PBE run on monoclinic Pt3NiGe2Si2 (Pm, No. 6) (remark: doubtful: it includes the strain energy of another functional's geometry) finished: enthalpy of formation = -0.5 eV/atom
r2SCAN run on tetragonal PbGeO2 (P4/nmm, No. 129) (remark: doubtful: it includes the strain energy of another functional's geometry) finished: enthalpy of formation = -1.1 eV/atom
PBE run on TiNi6Ge3Si3 (P-6m2) (remark: doubtful: it includes the strain energy of another functional's geometry) finished: enthalpy of formation = -0.4 eV/atom
PBEsol run on trigonal Al3AsBi2 (P3m1, No. 156) finished: enthalpy of formation = 0.0 eV/atom
PBE run on monoclinic Ti2MoRu (P2/m, No. 10) finished: enthalpy of formation = -0.2 eV/atom
PBE run on NaLi2CuMoSe4 (P-42m) (remark: not the ground state) finished: enthalpy of formation = -0.7 eV/atom
PBEsol run on GaSe, free-standing 2D crystal finished: enthalpy of formation = -0.5 eV/atom
rVV10 run on monoclinic SnMo3Te8 (Pm, No. 6) finished: enthalpy of formation = -0.1 eV/atom
PBEsol run on In2AsSb (P-4m2) finished: enthalpy of formation = -0.1 eV/atom
PET-OMat-S (machine-learned potential) run on monoclinic MoPdSi2 (P2_1, No. 4) finished: enthalpy of formation = -0.4 eV/atom
SevenNet-l3i5 (machine-learned potential) run on rhombohedral SnZrO3 (R3m, No. 160) finished: enthalpy of formation = -2.4 eV/atom
MACE-MPA-0 (machine-learned potential) run on orthorhombic ZrSi3O8 (C222, No. 21) finished: enthalpy of formation = -2.8 eV/atom
PET-OMat-S (machine-learned potential) run on tetragonal K2PdBr4 (P4/mmm, No. 123) finished: enthalpy of formation = -1.3 eV/atom [measured: formation enthalpy = -938.1 kJ/mol (298.15 K, National Bureau of Standards selected thermochemical value)]
rSCAN run on BaSrMn2O6 (P4/mmm) (remark: not the ground state; doubtful: it includes the strain energy of another functional's geometry) finished: enthalpy of formation = -2.5 eV/atom
PBE run on tetragonal YSiGeNbO8 (I-4m2, No. 119) finished: enthalpy of formation = -2.5 eV/atom
PET-OMat-S (machine-learned potential) run on Co2PdNi3 (P3m1) finished: enthalpy of formation = 0.1 eV/atom
PET-OMat-S (machine-learned potential) run on InSb (P4/mmm) finished: enthalpy of formation = 0.1 eV/atom [measured: InSb (F-43m): formation enthalpy = -30.5 kJ/mol (298.15 K)]
PBE+D3(BJ) run on hexagonal BiVTe4 (P-6m2, No. 187) finished: enthalpy of formation = -0.1 eV/atom
PET-OMat-S (machine-learned potential) run on LuPtIn2 (P4/mmm) finished: enthalpy of formation = -0.6 eV/atom
LDA run on orthorhombic ordered Sn0.5Ge2.5Pb2 (Imm2, No. 44) (remark: doubtful: it includes the strain energy of another functional's geometry) finished: enthalpy of formation = 0.2 eV/atom
PBEsol run on orthorhombic HgZn2SeTe2 (Imm2, No. 44) finished: enthalpy of formation = -0.3 eV/atom
PET-OMat-S (machine-learned potential) run on GeSi11 (C222) finished: enthalpy of formation = 0.3 eV/atom
PBEsol run on tetragonal TaMo (P4/nmm, No. 129) (remark: doubtful: it includes the strain energy of another functional's geometry) finished: enthalpy of formation = -0.1 eV/atom
revTPSS run on Zn4Te3Se (Pm-3m) (remark: doubtful: it includes the strain energy of another functional's geometry) finished: enthalpy of formation = -0.2 eV/atom
MACE-MPA-0 (machine-learned potential) run on VW4C5 (P-6m2) finished: enthalpy of formation = -0.2 eV/atom
PBEsol run on orthorhombic CoCu3 (Pmm2, No. 25) finished: enthalpy of formation = 0.1 eV/atom
LDA run on tetragonal Na2CaZnF6 (P4/mmm, No. 123) (remark: doubtful: it includes the strain energy of another functional's geometry) finished: enthalpy of formation = -3.0 eV/atom
SCAN run on orthorhombic ZnZr2NiIn (Cmmm, No. 65) (remark: doubtful: it includes the strain energy of another functional's geometry) finished: enthalpy of formation = -0.5 eV/atom
PBE run on rhombohedral RuCo4Si10 (R-3m, No. 166) finished: enthalpy of formation = -0.4 eV/atom
PBEsol run on orthorhombic Ru2WVO8 (Cmmm, No. 65) finished: enthalpy of formation = -1.7 eV/atom
PBE run on orthorhombic LuCoGe (Pnma, No. 62) finished: enthalpy of formation = -0.7 eV/atom
WC run on Ba2ZrHfO6 (P4/mmm) (remark: doubtful: it includes the strain energy of another functional's geometry) finished: enthalpy of formation = -3.5 eV/atom